DFT results

DFT-r2SCAN run on CdIn2SnO6 (P-6m2) finished: formation energy = -1.5 eV/atom
DFT-r2SCAN run on corundum-type indium sesquioxide finished: formation energy = -1.9 eV/atom; vs measured: formation enthalpy -925.92 kJ/mol (α, 298 K)
DFT-PBE run on FeMnNi9Pt (No. 99) finished: formation energy = -0.1 eV/atom
MS2 run on CoIr2PtSi4 (No. 6) (remark: doubtful: it includes the strain energy of another functional's geometry) finished: formation energy = -0.5 eV/atom
PET-OMat-S (machine-learned potential) run on hexagonal boron nitride (remark: doubtful: it includes the strain energy of another functional's geometry) finished: formation energy = -1.3 eV/atom; vs measured: formation enthalpy -254.4 kJ/mol (hexagonal, 298 K)
revPBE run on NiAl (nickel monoaluminide) (No. 38), starting from the Pm structure finished: formation energy = -0.5 eV/atom; vs measured: NiAl (β′, Pm-3m): formation enthalpy -118 kJ/mol (298 K)
DFT-PBEsol run on CoCu2Ni (No. 156) finished: formation energy = 0.0 eV/atom
PET-OMAD-S (machine-learned potential) run on AlAsGaSb (No. 160) finished: formation energy = -0.2 eV/atom
DFT-PBEsol run on CoTi (No. 166) finished: formation energy = -0.1 eV/atom; vs measured: CoTi (Pm-3m): formation enthalpy -82.6 kJ/mol (298 K, direct synthesis calorimetry)
DFT-PBEsol run on C2GaNb (No. 186) finished: formation energy = 0.3 eV/atom
DFT-r2SCAN run on BiSbSe3 (No. 9) (remark: doubtful: it relaxed to a cell whose proportions differ from the given one's by over 8%) finished: formation energy = -0.3 eV/atom
revPBE run on AuPt3 (No. 65) (remark: doubtful: it includes the strain energy of another functional's geometry) finished: formation energy = 0.1 eV/atom
MACE-MPA-0 (machine-learned potential) run on CoFe6Ni5 (No. 123) finished: formation energy = 0.0 eV/atom
SevenNet-l3i5 (machine-learned potential) run on Cl6NiRb2Zn (No. 164) finished: formation energy = -1.4 eV/atom
DFT-PBEsol run on MgO6SrTi2 (No. 121) finished: formation energy = -3.1 eV/atom
PET-OMat-S (machine-learned potential) run on CuMnSe2 (No. 156) finished: formation energy = -0.3 eV/atom
MACE-MPA-0 (machine-learned potential) run on MgSe2Zn (No. 26) finished: formation energy = -1.0 eV/atom
PET-OMat-S (machine-learned potential) run on eta-Cu2In (No. 194) finished: formation energy = 0.1 eV/atom; vs measured: formation enthalpy -24 kJ/mol (η)
DFT-PBE run on GaNbO4 (gallium orthoniobate) (No. 119) finished: formation energy = -2.2 eV/atom
PBE+D3(BJ) run on BiHgO2 (No. 194) (remark: doubtful: it includes the strain energy of another functional's geometry) finished: formation energy = -0.6 eV/atom
MACE-MPA-0+D3(BJ) (machine-learned potential) run on In2NP (No. 187) finished: formation energy = 0.5 eV/atom
PET-OMat-S (machine-learned potential) run on B2FeNi (No. 38) finished: formation energy = -0.3 eV/atom
MACE-MPA-0 (machine-learned potential) run on As7Ga3Sb4 (No. 160) finished: formation energy = -0.1 eV/atom
DFT-PBE run on C4Ge4Si7Sn (No. 156) (remark: doubtful: it includes the strain energy of another functional's geometry) finished: formation energy = 0.3 eV/atom
DFT-PBEsol run on WZ gallium monoarsenide finished: formation energy = -0.3 eV/atom; vs measured: GaAs (F-43m): formation enthalpy -17 kcal/mol (298 K)
MACE-MPA-0 (machine-learned potential) run on Rh2AgCu3 (Pm) finished: formation energy = 0.1 eV/atom
DFT-r2SCAN run on InIrPt2 (No. 123) (remark: doubtful: it includes the strain energy of another functional's geometry) finished: formation energy = -0.2 eV/atom
DFT-r2SCAN run on Al4AsPSb2 (No. 6) (remark: doubtful: it includes the strain energy of another functional's geometry) finished: formation energy = -0.4 eV/atom
PBE+D3(BJ)+SOC run on 4H-SnS2 (P63mc) (remark: doubtful: it includes the strain energy of another functional's geometry) finished: formation energy = -0.5 eV/atom; vs measured: SnS2 (trigonal, P-3m1): formation enthalpy -168 kJ/mol
MACE-MPA-0 (machine-learned potential) run on O4PbSi (No. 4) finished: formation energy = -1.8 eV/atom
SevenNet-0+D3(BJ) (machine-learned potential) run on LiNbS3 (No. 161) finished: formation energy = -1.0 eV/atom
PET-OMat-S (machine-learned potential) run on B4Fe3Mn (No. 6) finished: formation energy = -0.4 eV/atom